Calculated properties

double perovskite Ba2NiMoO6 was studied in PBEsol+U, where its maximum site-projected spin moment equals 1.764 μB. As measured, Ba2NiMoO6 (Fm-3m) has an ordered moment of 2.04 μB (for Ni, neutron powder diffraction). A neutral Sb vacancy in Al4SbAs3 in P-43m (32-atom cell) was studied in DFT (r2SCAN), where its maximum site-projected spin moment equals 0.053 μB. R-MnO2(1 0 0) (13.6 Å film) was studied in DFT (LDA) (remark: not the ground state), where its maximum site-projected spin moment equals 2.355 μB. Within DFT (PBEsol), FeCo in R-3m is found to have a maximum site-projected spin moment of 2.684 μB. As measured, FeCo (Pm-3m) has an ordered moment of 2.8 μB (for Fe, ordered alloy, approximate, neutron diffraction and magnetization). Within DFT (PBEsol), ilmenite NiTiO3 is found to have a maximum site-projected spin moment of 1.485 μB. Experimentally, it has an ordered moment of 2.25 μB (ilmenite, for Ni). La3TiAl2O9 in P-3m1 was studied in RPBE, where its maximum site-projected spin moment equals 0.561 μB. A neutral titanium-on-calcium antisite (Ti_Ca) in cubic CaTiO3 (40-atom cell) was studied in optB86b-vdW+U, where its maximum site-projected spin moment equals 1.712 μB. Ta3VZr4C4N4 in P3m1 was studied in DFT (r2SCAN) (remark: doubtful), where its maximum site-projected spin moment equals 0.886 μB. Within AM05, N substituting for O (site 3 of 3) in Sn3GeO8 in Immm (1 in 16) is found to have a maximum site-projected spin moment of 0.556 μB. CaCoSi2O6 in C2/c was studied in DFT (r2SCAN), where its maximum site-projected spin moment equals 2.646 μB. When CaCoSi2O6 (C2/c) is measured, the ordered moment is 3.3 μB (for Co, neutron powder diffraction). Niobium-site tungsten (W_Nb) in MgTaNbO6 in P-421m (1 in 4) was studied in DFT (r2SCAN) (remark: doubtful: differences from other cells or methods may come from unequal k-meshes, smearings or other settings), where its maximum site-projected spin moment equals 0.233 μB. A neutral Ti vacancy (site 2 of 2) in ZrTi3O8 in C222 (36-atom cell) was studied in DFT (PBEsol) (remark: doubtful), where its maximum site-projected spin moment equals 0.805 μB. Fe5Co2Pt2Ni in P2/m was studied in DFT (PBEsol), where its maximum site-projected spin moment equals 2.695 μB. MnBi(11-20) in P63/mmc (6.2 Å film) was studied in DFT (LDA), where its maximum site-projected spin moment equals 3.543 μB. Within DFT (LDA), a thin film exposing the (001) face of CaGe (about 8 Å thick, with Gd for the outermost Ca) is found to have a maximum site-projected spin moment of 6.876 μB. CsCrP2Te7 in C2 was studied in DFT (LDA), where its maximum site-projected spin moment equals 2.770 μB. Within DFT (PBEsol), MnBi2Se4 in P-1 (remark: not the ground state) is found to have a maximum site-projected spin moment of 4.137 μB. Measurements on MnBi2Se4 (C2/m) find an ordered moment of 3.45 μB (single crystal, for Mn, 4.2 K, single-crystal neutron diffraction). Within PW91, the (100) surface of VSnO4 in Cmmm (13.0 Å film) is found to have a maximum site-projected spin moment of 1.051 μB. ilmenite-type CoTiO3 was studied in DFT (r2SCAN), where its maximum site-projected spin moment equals 2.598 μB. As measured, CoTiO3 (R-3) has an ordered moment of 3.08 μB (ilmenite, for Co, 1.5 K, neutron powder diffraction). Within DFT (r2SCAN), MnHfO3 in R3c is found to have a maximum site-projected spin moment of 3.982 μB. Within RPBE, MnAl2O4 spinel in Fd-3m is found to have a maximum site-projected spin moment of 4.496 μB. When it is measured, the ordered moment is 3.91 μB (cubic, for Mn, 4.2 K). MnSbSe2I in C2/m was studied in DFT (PBEsol), where its maximum site-projected spin moment equals 4.207 μB. Within DFT (PBEsol), a neutral Ti vacancy (site 1 of 2) in SrTiO3 in P63/mmc (30-atom cell) is found to have a maximum site-projected spin moment of 0.415 μB. Within DFT (PBE), NaLiCr2F8 in Immm is found to have a maximum site-projected spin moment of 3.010 μB.